First-principles data

* CsCl-type iron rhodium: r²SCAN K_0 216 GPa
* Mg2 O8 Pt3 (R-3m): r²SCAN K_0 145 GPa
* ordered Hf0.5Zr1.5C (R-3m), plane: (0 0 1), along: 1 0 0: r²SCAN theoretical shear strength of the (001) planes in the a direction 2.46 GPa, shear strain at peak stress 10 %
* Ga2 Pd1 (Fm-3m): r²SCAN relative total energy ΔE of the rutile structure 189 meV per atom
* Ho2GeCl2 (P-3m1), (0001) surface: r²SCAN+rVV10 (remark: 4f levels left out) E_vac − E_VBM 4.38 eV
* B4 Mn2 V1 (Immm): r²SCAN D_calc 5.94 g/cm³, decomposition energy ΔE_d (compound minus competing phases) -13 meV per atom, cohesive energy per atom 5.76 eV/atom, total density of states (TDOS) at E_F 0.25 per eV per atom
* (11-20)-oriented Al1 Co3 Mn2 surface (P-3m1): r²SCAN vacuum work function 4.56 eV
* Al2 Ce1 Si2 (P-3m1): r²SCAN volume per atom 21.2 Å³/atom
* (100)-oriented Os1 P1 S1 surface (P2_1/c): r²SCAN+rVV10 specific surface energy 1.58 J/m²
* SrMg2H6 (P4/mmm): r²SCAN+rVV10 calculated energy band gap 3.18 eV
* Co1 Ni1 Si1 (Pnma): PBEsol+DMFT at 600 K with a fixed double counting, paramagnetic DMFT gap in the paramagnetic phase 0.0 eV, mass enhancement m*/m from DFT+DMFT 1.53, DMFT Sommerfeld coefficient C_el/T per formula unit 9.5 mJ/(mol K²), largest equal-time local moment along one axis in DMFT 1.40 Bohr magnetons, maximum persistent local magnetic moment along one axis in the paramagnetic state (DMFT) 0.29 Bohr magnetons
* BaS3 (P-421m), (111) surface: r²SCAN specific surface energy 0.40 J/m²
* Al1 C2 Cr4 Ge1 (P-6m2): r²SCAN K_0 164 GPa
* (010)-oriented Ca3 Li4 N6 Si2 surface (C2/m): r²SCAN specific surface energy 1.13 J/m²
* vanadium dioxide(B) (C2/m): r²SCANh calculated energy band gap 0.37 eV; vs lab value: band gap 0.6 eV (give or take 0.1, in a phase that strain holds, at an unstated temperature, by infrared spectroscopy and ellipsometry, on a twinned crystal)
* Ir1 Zr4 (I4/m): r²SCAN D_calc 8.88 g/cm³, decomposition energy ΔE_d (compound minus competing phases) 59 meV per atom, cohesive energy per atom 6.38 eV/atom, total density of states (TDOS) at E_F 1.03 per eV per atom
* (11-24)-oriented Ba4 Bi2 O9 surface (P6_3/mmc): r²SCAN specific surface energy 0.60 J/m²
* Bi2 O6 Sr1 (P-31m): derived from DFT (r²SCAN) band gap of the r2SCAN starting point for G0W0 1.77 eV
* CsLi2Sb (Pmmn): r²SCAN+rVV10 K_0 18 GPa
* MgHfO3 (R3c): HSE calculated energy band gap 6.96 eV
* La2Rh7 (R-3m): r²SCAN K_0 165 GPa
* (105)-oriented Mn2 Rh1 surface (I4/mmm): r²SCAN vacuum work function 3.97 eV
* BiCo2O6 (P-31m): r²SCAN (remark: the magnetic order is undecided) largest site-resolved magnetic moment 0.43 Bohr magnetons, magnetization 0.17 T, unsigned degree of spin polarisation at E_F 72 %, magnetic energy difference ΔE = E_other − E_FM (lowest-energy other order) 4 meV per magnetic atom
* Cu2 F2 O1 (Fddd): the RPA on the spins' coupling (on r²SCAN+U's orbitals) RPA energy gain of ferromagnetic over antiparallel alignment -6 meV per magnetic atom